Calculated properties

Experimentally, MgZn3O4 (alloy, P63mc) has a band gap of 3.83 eV (film, optical absorption). Within HSE06@PBE, MgZn3O4 (P3m1) (+1% biaxial strain in the (0001) plane, other dimensions held) is found to have a computed direct band gap of 2.948 eV.
Within PBE+D3(BJ), Ba1 Cd1 Cl2 F2 (R-3m) is found to have a computed direct band gap of 3.169 eV.
Experimentally, unstrained Ge2 S1 Se1 (alloy, Pnma) has a smallest direct gap of 1.38 eV (polarised absorption and photoreflectance). Within HSE06@PBE, Ge2 S1 Se1 (Pmn2_1) ((010) biaxial strain, ε∥ = +2.4%, ε⊥ = 0) is found to have a computed direct band gap of 1.630 eV.
S1 Te1 Zn2 (R3m) (under uniaxial strain of +2.25% in the [0001] direction) was studied in HSE, where its computed direct band gap equals 1.118 eV.
When GaAl2N3 (alloy, P63mc) is measured, the band gap is 4.87 eV (film, optical transmittance and reflectance). Within HSE06@PBE, GaAl2N3 (P3m1) is found to have a computed direct band gap of 4.343 eV.
Within rev-vdW-DF2, PbZnS2 (R-3m) (-4.5% biaxial strain in the (0001) plane, other dimensions held) is found to have a computed direct band gap of 0.640 eV.
Within r²SCAN, Ag1 Na1 Te1 (Pnma) (at 8 gigapascals) is found to have a computed direct band gap of 1.194 eV.
Within GGA-PBE, Nb1 O6 Sb1 Sr2 (Amm2) is found to have a computed direct band gap of 2.632 eV.
Measurements on unstrained ZnTe (sphalerite, F-43m) find a band gap of 2.25 eV (at Γ). cubic ZnTe (-2% biaxial strain parallel to (110)) was studied in r²SCAN+D3(BJ), where its computed direct band gap equals 1.953 eV.
Within PW91, a free-standing 2D crystal of O4 Sn3 Sr1 is found to have a computed direct band gap of 1.902 eV.
WMoO6 (P21/m) (-3% uniaxial strain along [001]) was studied in HSE06@PBE, where its computed direct band gap equals 3.601 eV.
Within GGA-PBE, Ag1 Se2 Y1 (P3m1) (in the AgBiSe2 lattice) is found to have a computed direct band gap of 1.094 eV.
Mo2S3Se (Pmm2) (+1.2% biaxial strain in the (010) plane) was studied in PBE+D3(BJ), where its computed direct band gap equals 1.136 eV.
Within GGA-PBEsol, a free-standing 2D crystal of Hf3 S5 Se1 is found to have a computed direct band gap of 1.651 eV.
Within HSEsol, LuScO3 (P3m1) (on the lattice of GdScO3) is found to have a computed direct band gap of 5.367 eV.
Experiment gives unstrained SiC (3C, F-43m) a smallest direct gap of 5.8 eV (X5v-X1c critical point transition, assigned with band calculation, reflectivity). 3C-SiC (-1% biaxial strain parallel to (001)) was studied in PBE+D3, where its computed direct band gap equals 4.596 eV.